First-principles data

ZrPtGe (zirconium platinum germanide) in #62, (001) slab, slab thickness = 11.5 Å
functional: PBEsol
density of states within about 0.2 eV of the Fermi level: 0.555 states/eV per atom

In5Sb3S3 in #25
functional: TM
remark: doubtful: it includes the strain energy of another functional's geometry
formation energy: -0.21 eV per atom

TeSO4 (010) in #46, slab thickness = 12.3 Å
functional: BEEF-vdW
theoretical smallest direct gap: 3.481 eV

CrGe2 in Pnma
functional: PET-OMat-S (machine-learned potential)
formation energy: 0.03 eV per atom

zeta-Nb2O5, Li_Nb, 1 out of 8
functional: HSE06
remark: doubtful
theoretical widest gap near the Fermi level: 2.336 eV
measured: undoped Nb2O5 (amorphous): band gap 3.4 eV

Ba2SrCaSe3S in Pm
functional: HSE06
density: 4.423 g/cm³
mean distance to the nearest neighbour: 3.091 Å
lattice constant a: 7.737 Å
lattice constant b: 4.457 Å
lattice constant c: 7.756 Å
β of the conventional cell: 109.5 °

U2AsN2 in P-3m1
functional: r2SCAN
density of states within about 0.2 eV of the Fermi level: 0.592 states/eV per atom
spin polarisation near the Fermi level: 99.99 %
largest spin moment on one atom: 1.306 μB
measured: ordered moment 1.6 μB (for U, 4 K, neutron diffraction)

ordered MoS1.25Se0.5Te0.25 in #6, 2D slab, 2 ML
functional: LDA
remark: doubtful
electron affinity: 3.78 eV

Zr3O (zirconium oxide) in #182, Bi_Zr, 1 out of 18
functional: AM05
remark: doubtful: it includes the strain energy of another functional's geometry
substitution energy: 0.89 eV

LaLuO3 (lanthanum lutetium oxide) in #62
functional: PBEsol
lattice constant a: 5.983 Å
lattice constant b: 8.335 Å
lattice constant c: 5.787 Å
density: 8.329 g/cm³
mean distance to the nearest neighbour: 2.230 Å
mean distance from La to its 8 nearest neighbours: 2.640 Å

InGa2P3 (indium gallium phosphide) in #3, neutral Va_P (next to 3 Ga and 1 In), 24-site supercell, all Δμ = 0 relative to the elemental phases
functional: PBEsol
formation energy: 2.64 eV

AlB2P3 in #156, neutral Al_P (site 4 of 6), 36-site supercell, all Δμ = 0 relative to the elemental phases
functional: HSE06
remark: doubtful: it includes the strain energy of another functional's geometry
formation energy: 2.52 eV